Computed values

## monoclinic Y2GaSc9N12 (yttrium gallium scandium nitride) (No. 12)
MACE-MPA-0+D3(BJ) (machine-learned potential) results
atomic volume: 12 Å³ per atom

## monoclinic In3AlGa2Zn3O12 (No. 8)
MACE-MPA-0 (machine-learned potential) results
atomic volume: 12 Å³ per atom

## monoclinic BiSbSeTe2 (No. 12)
PBE+D3(BJ) results
atomic volume: 31 Å³ per atom

## monoclinic Ge3Sn2SiN8 (No. 6)
DFT-PBEsol results
atomic volume: 13 Å³ per atom

## trigonal In4TeSeS2 (No. 156)
r2SCAN+D3(BJ)-ATM results
atomic volume: 30 Å³ per atom

## tetragonal BaCa2PbO (barium calcium lead oxide) (No. 123)
DFT-PBE results
atomic volume: 27 Å³ per atom

## CsCl-type VMn
MACE-MPA-0 (machine-learned potential) results
atomic volume: 12 Å³ per atom
measured: volume = 12.19 Å³/atom (diffraction)

## monoclinic HfSnSeS3 (No. 12)
PET-OMat-S+D3(BJ) (machine-learned potential) results
atomic volume: 23 Å³ per atom

## Sc4AlInN6 (C2)
DFT-PBE results
atomic volume: 11 Å³ per atom

## cubic Hf3ZrN4 (hafnium zirconium nitride) (No. 221)
DFT-PBE results
atomic volume: 12 Å³ per atom

## trigonal Cd3S2Te (No. 164)
DFT-PBE results
atomic volume: 23 Å³ per atom

## zinc-blende ZnSe (F-43m)
Stillinger-Weber (force field) results
atomic volume: 23 Å³ per atom
measured: volume = 22.55 Å³/atom (diffraction)